Computed values

Sb$_{4}$SSe$_{2}$Te$_{3}$ (Cm) was studied in HSE06, where its theoretical smallest direct gap equals 0.359 eV.
Te substituting for S in Ag3SBr (R3) (1 in 7) was studied in r²SCAN, where its theoretical widest gap near the Fermi level equals 0.886 eV and its theoretical gap between filled and empty levels equals 0.886 eV. In the lab, Ag3SBr (cubic anti-perovskite, Pm-3m) shows a band gap of 0.97 eV (film, photothermal deflection spectroscopy).
Within PBE+D3, gallium(III) nitride is found to have a theoretical smallest direct gap of 1.750 eV. As measured, it has a band gap of 3.44 eV (direct).
Within GGA-PBEsol, Mo$_{3}$WO$_{12}$ (Im$\bar{3}$m) is found to have a theoretical band gap of 0.00 eV.
Cadmium substituting for gallium (Cd$_{\mathrm{Ga}}$) (site 3 of 4) in Ga$_{3}$PAs$_{2}$ (Cm) (16.7% Cd doping) was studied in r²SCAN, where its theoretical widest gap near the Fermi level equals 0.773 eV and its theoretical gap between filled and empty levels equals 0.000 eV.
OsRuP4 (P21/c) was studied in GGA-PBEsol, where its hole mass (harmonic mean over directions) equals 0.377 m_e, its shear modulus (Hill average) equals 155.8 GPa, its Young's modulus (Hill average) equals 377.3 GPa, its highest zone-centre vibration of the computed cell equals 525.7 cm⁻¹, its energy of mixing from RuP2 and OsP2 in the Pnnm structure equals -1.781 meV/atom and its Poisson's ratio (Hill average) equals 0.211.
Within GGA-PBE, D022 ZrAl3 (I4/mmm) is found to have a formation energy of -0.47 eV/atom. When ZrAl3 (D023 tetragonal (tI16), I4/mmm) is measured, the formation enthalpy is -206.4 kJ/mol (298 K, solution calorimetry in liquid Al).
Ga$_{3}$Al$_{2}$As$_{3}$P$_{2}$ (Cm) was studied in LDA (remark: doubtful), where its electron effective mass equals 0.34 m_e.
MgAg$_{2}$ (Immm) was studied in PET-OMAD-S (machine-learned potential), where its formation energy equals -0.18 eV/atom.
CdZnSi$_{2}$O$_{6}$ (R3) was studied in HSE06@PBE, where its theoretical widest gap near the Fermi level equals 4.807 eV and its theoretical gap between filled and empty levels equals 4.807 eV.
Within r²SCAN, the (110) facet of rocksalt nickel monohydride (slab thickness = 9.1 Å) is found to have a distance between the film's outermost nuclei of 7.668 Å and a shortest distance between two atoms of 1.704 Å.
The (110) facet of TiRuO$_{4}$ (I4$_{1}$md) (slab thickness = 6.9 Å) was studied in GGA-PBEsol, where its density of states within about 0.2 eV of the Fermi level equals 0.777 states/eV per atom.